Simulation summary

formula, space group, system, theory, remark, top optical phonon [cm-1], measured
tetragonal SrScNiAs2, "I-4m2, tetragonal", -, PET-OMat-S (machine-learned potential), without LO-TO splitting, 306, -
Na2AgPO4, I-42m, -, DFT-PBEsol, without LO-TO splitting, 972, -
hexagonal CaCdAsH, "P63mc, hexagonal", on the lattice of CaCdPH, DFT-PBEsol, without LO-TO splitting, 1386, -
PtNiGa, P63/mmc, -, MACE-MPA-0 (machine-learned potential), without LO-TO splitting, 226, -
tetragonal AgInGa4S4Se4, "P-42m, tetragonal", +1.5% shear strain between [110] and [001], DFT-r2SCAN, without LO-TO splitting, 349, -
orthorhombic TiAg4Al, "Cmmm, orthorhombic", -, MACE-MPA-0 (machine-learned potential), without LO-TO splitting, 233, -
VFeB2, Amm2, at 10 GPa, DFT-HSE06, doubtful; without LO-TO splitting, 813, -
ZnSeO4, I41/a, -, DFT (LDA), without LO-TO splitting, 800, -
In3AlAs3Bi, R3m, -, PET-MAD-S 1.6 (machine-learned potential), without LO-TO splitting, 299, -
InGaAlAs3, Pmm2, -, DFT-r2SCAN, without LO-TO splitting, 365, -
RbMgSbCl6, P312, on the lattice of RbMgSbBr6, DFT-r2SCAN, without LO-TO splitting, 259, -
cubic V6IrNi, "Pm-3, cubic", -, MACE-MPA-0 (machine-learned potential), without LO-TO splitting, 204, -
tetragonal ZrNbAs, "I4/mmm, tetragonal", -, DFT-HSE06, without LO-TO splitting, 289, -
tetragonal AlP, "P42/mnm, tetragonal", "+3% biaxial strain in the (100) plane, other dimensions held", SG4, without LO-TO splitting, 424, -
tetragonal TiSi4C5, "I-4m2, tetragonal", -, DFT-PBEsol, without LO-TO splitting, 880, -
rhombohedral CdSiF6, "R-3, rhombohedral", -, PET-MAD-S 1.6+D3(BJ) (machine-learned potential), without LO-TO splitting, 705, -
tetragonal ZrVAs, "I4/mmm, tetragonal", -, DFT-HSE06, without LO-TO splitting, 317, -
rhombohedral Hg4Zn3Se2Te5, "R3m, rhombohedral", +0.8% biaxial strain in the (11-20) plane, DFT-PBEsol, without LO-TO splitting, 208, -
trigonal RbCsPdC2, "P3m1, trigonal", -, DFT-PBEsol, without LO-TO splitting, 1842, -
tetragonal TaV2Mo5, "I4/mmm, tetragonal", -, HISS, without LO-TO splitting, 347, -
Zr2N2Se, P63/mmc, +1% biaxial strain in the (0001) plane, HISS, without LO-TO splitting, 707, -
orthorhombic CBrN, "Pmmn, orthorhombic", -, r²SCAN+D3(BJ), without LO-TO splitting, 2244, "highest zone-centre phonon 2190 cm⁻¹ (polycrystal, 78 K, Raman)"
rhombohedral Li2TlAsBr6, "R-3, rhombohedral", -, GAM, without LO-TO splitting, 244, -
tetragonal Cs4InF5, "I4, tetragonal", -, DFT-PBEsol, without LO-TO splitting, 306, -